Calculated properties

Crystal & Symmetry & Case & Functional & Remark & Result & experimental value \\
\hline
orthorhombic bismuth tungstate & No. 29 & - & GGA-PBEsol & - & mean atomic volume 13.7 Å³ per atom & volume = 13.53 Å³/atom (296 K, diffraction) \\
γ′-tetrairon nitride & - & - & LAK & - & spin moment at the Fe site 3.15 μ_B & ordered moment = 2.98 μB (E2_1 cubic, for Fe, 1a site) \\
yttrium orthoaluminate perovskite & - & - & r²SCANh & - & calculated bandgap 7.19 eV & - \\
C16 Zr$_{2}$Ni & - & - & rVV10 & - & spin moment at the Ni site 0.00 μ_B & - \\
monoclinic Ba$_{2}$ZnSi$_{2}$O$_{7}$ & No. 15 & - & HSE06+D3 & - & length of lattice vector a 8.371 Å; b-axis length 10.628 Å; cell parameter along the c axis 8.391 Å; interaxial angle β 111.29 deg & - \\
trigonal cesium nitrate & - & - & revPBE+D3 & - & calculated lowest direct bandgap 3.42 eV & - \\
marcasite-type RuP2 & Pnnm & - & LDA & - & heat of formation -0.72 eV/atom & - \\
tetragonal tungsten disilicide & No. 139 & - & optB86b-vdW & - & heat of formation -0.32 eV/atom & formation enthalpy = -91.8 kJ/mol \\
RuIn3 & P42/mnm & - & r²SCAN0 & - & calculated lowest direct bandgap 1.84 eV & - \\
PbCrO4 & P21/c & - & r²SCAN, corrected for spin-orbit coupling & - & calculated bandgap 1.99 eV & band gap = 2.3 eV (monazite, monoclinic P21/n, optical absorption) \\
orthorhombic Ba$_{3}$ThSe$_{7}$ & No. 44 & at the r2SCAN+rVV10 geometry & B3LYP & - & calculated bandgap 2.16 eV & - \\
ZnCr2Se4 & Fd-3m & - & r²SCAN & - & calculated bandgap 0.64 eV & optical gap = 1.3 eV (spinel, 298 K) \\
LiCaAlF6 & P-31c & - & HSE06 & - & calculated lowest direct bandgap 10.15 eV & optical gap = 11.07 eV (VUV absorption edge at 112 nm) \\
cubic gadolinium oxide & - & - & HSE06 & - & magnetic moment 0.00 Bohr magnetons per atom & - \\
eskolaite (chromia) & - & - & LDA & - & bulk modulus B 227 GPa & bulk modulus = 238 GPa (eskolaite (corundum), 298 K, isothermal, K' fixed at 4) \\
tetragonal Hf$_{2}$Au & No. 139 & - & PET-OMATPES (a learned potential that was trained on r²SCAN), at its own relaxed structure and not DFT's & - & mean atomic volume 20.2 Å³ per atom & volume = 20.19 Å³/atom (diffraction) \\
perovskite potassium cobalt fluoride & - & - & MS2 & in its own antiferromagnetic order & magnetic moment 0.00 Bohr magnetons per atom & - \\
bcc Fe & Im-3m & - & revPBE & - & length of lattice vector a 2.853 Å & a = 2.866 Å (bcc, 293 K, high-purity iron) \\
wurtzite beryllium oxide & No. 186 & - & GGA-PBE & - & heat of formation -2.72 eV/atom & formation enthalpy = -610.9 kJ/mol (298 K) \\
layered LiVO$_{2}$ & - & - & PBE+D3 & - & heat of formation -2.31 eV/atom & - \\
marcasite-type iron diselenide & - & - & r²SCAN0 & - & magnetic moment 0.00 Bohr magnetons per atom & - \\
A-type praseodymium(III) oxide & No. 164 & structure relaxed at the r²SCAN level & G0W0@PBE & 4f levels left out & calculated bandgap 5.53 eV & band gap = 3.8 eV (hexagonal) \\
trigonal dichromium nitride & No. 162 & - & r²SCAN+D3 & - & spin moment at the Cr site 1.93 μ_B & - \\
orthorhombic Sr$_{2}$(VO)$_{3}$(SeO$_{3}$)$_{5}$ & No. 62 & - & r²SCANh & - & length of lattice vector a 16.817 Å; b-axis length 10.647 Å; cell parameter along the c axis 9.048 Å & a = 16.921, b = 10.644, c = 9.059 Å (293 K, diffraction, on the paper's own axes) \\
tetragonal K$_{2}$Ce(PO$_{4}$)$_{2}$ & No. 141 & - & rev-vdW-DF2 & - & mean atomic volume 16.2 Å³ per atom & volume = 15.86 Å³/atom (diffraction) \\
monoclinic Pb$_{3}$Bi(PO$_{4}$)$_{3}$ & No. 9 & - & revPBE+D3 & it relaxed far from the starting structure & mean atomic volume 14.9 Å³ per atom & - \\
perovskite KMgF3 & Pm-3m & - & vdW-DF2 & - & calculated lowest direct bandgap 7.24 eV & - \\
titanium aluminum carbide 312 MAX phase & - & - & r²SCAN+rVV10 & - & stiffness matrix element C33 324 GPa; stiffness matrix element C44 132 GPa; stiffness matrix element C66 152 GPa & - \\
hexagonal cesium manganese bromide & No. 194 & - & LAK & - & spin moment at the Mn site 4.52 μ_B & ordered moment = 3.5 μB (CsNiCl3 type, for Mn, 4.5 K) \\
hexagonal Ti$_{5}$Ge$_{3}$ & No. 193 & - & GGA-PBEsol & - & spin moment at the Ti site 0.00 μ_B & - \\
rock-salt MgS & Fm-3m & - & r²SCAN+D4 & - & mean atomic volume 17.4 Å³ per atom & volume = 17.61 Å³/atom (diffraction) \\
orthorhombic titanium oxybromide & No. 59 & - & B3LYP & it relaxed far from the starting structure & calculated lowest direct bandgap 2.57 eV & band gap = 2.0 eV (single crystal, transmittance edge) \\